Computed values

HSE06 hybrid DFT run on ordered In0.25Al0.75As [P-43m, cubic], -0.8% uniaxial strain along [001] finished: theoretical E_gap = 2.13 eV
GGA-PBEsol run on β-BeO finished: volume = 7.2 Å³/atom [experiment: volume 6.97 Å³/atom (diffraction)]